First-principles data

vdW-DF run on As₂Mn₃O₂Sr₂ (I4/mmm) finished: D(E) averaged from about 0.2 eV below to about 0.2 eV above EF = 0.460 states/eV per atom, spin polarization near the Fermi level = -15.50 %, largest local spin magnetic moment μ_spin = 3.516 μ_B [expt.: ordered moment 3.5 μB (for Mn, 4 K, neutron powder diffraction)]
r²SCAN run on (110)-oriented GaRu₅Ti₄ surface (P4/mmm), film 4.3 angstroms in thickness finished: mean nearest-neighbour distance = 2.495 Å, extent of the slab's atomic coordinates along the surface normal = 2.565 Å, minimum atomic pair distance r_min = 2.454 Å
GGA-PBEsol run on Hf₈Sn (I4/mmm) finished: D(E) averaged from about 0.2 eV below to about 0.2 eV above EF = 1.007 states/eV per atom, Hill-averaged shear modulus GH = 49.73 GPa, aggregate Young's modulus Y (VRH) = 129.8 GPa, elastic stiffness constant C11 = 185.0 GPa, elastic stiffness constant C12 = 58.00 GPa, elastic stiffness constant C13 = 90.52 GPa
HSE run on Cd₂MgSe₃ (P1), Bi_Se (site 1 of 6), 1 out of 12 (remark: doubtful: it includes the strain energy of another functional's geometry) finished: energy of substitution = 3.4 eV
MS-PBEl run on Ag₂AlMnS₄ (I4̄), neutral V_Ag (site 2 of 2), cell size N_atoms = 32 (remark: doubtful: the average over energy may be far from the value at the Fermi level itself, and can even change the other way) finished: D(E) averaged from about 0.4 eV below to about 0.4 eV above EF = 0.375 states/eV per atom
GGA-PBEsol run on Co₂Sn₃V (Cmmm) finished: V/N = 18 Å3/atom
r2SCAN+rVV10 run on MoO₁₁Ta₂W (R3m), 2D sheet, 2-layer slab finished: cleaving energy = 0.6 J m-2
r²SCAN run on Br₄Cl₂KMgSb (C2) finished: V/N = 33 Å3/atom
LDA run on (112̄0)-oriented Nb₃Sn₂V₄ surface (P3̄m1), film 9.0 angstroms in thickness finished: work function φ = 4.2 eV
r2SCAN-L run on Ga4Al6P5Sb5 (Cm) (remark: doubtful: it includes the strain energy of another functional's geometry) finished: ΔEf = -0.4 eV atom⁻¹
BEEF-vdW run on Ba₃Fe₃O₁₄Si₂Ta (P321), neutral V_Ba, 46-atom supercell, referenced to the pure elements (remark: not the ground state; doubtful: it includes the strain energy of another functional's geometry) finished: defect formation energy = 8.4 eV
r2SCAN+SOC run on CoTi₂ (Fd3̄m) finished: D(E) averaged from about 0.4 eV below to about 0.4 eV above EF = 1.115 states/eV per atom